First-principles data

crystal, space group, theory, atomic volume [Å³ per atom], experiment
hexagonal CeTa3Se6, P6_322, r2SCAN, 23.9, -
CrB-type YGe, -, r2SCAN, 22.7, -
AgAl3As2Se2, P-4m2, r2SCAN, 23.7, -
orthorhombic Ba2Hg(BO3)2, Pnnm, r2SCAN0, 18.8, -
In2O2F, Ibca, r2SCAN+rVV10, 14.4, -
tetragonal Ta2WRe, P4/nmm, r2SCAN, 16.5, -
trigonal SrCaTa2Nb2O12, P-3, r2SCANh, 13.8, -
LiAlSi3C4, P63mc, r2SCAN, 10.1, -
triclinic BeB2CN4, P1, rev-vdW-DF2, 8.9, -
rhombohedral GaAl4, R-3m, r2SCAN, 16.1, -
monoclinic YAM, -, r2SCAN, 13.6, "volume 13.60 Å³/atom (293 K, diffraction)"
beta-titanium trichloride, -, r2SCAN+U+rVV10, 24.5, volume 24.77 Å³/atom (diffraction)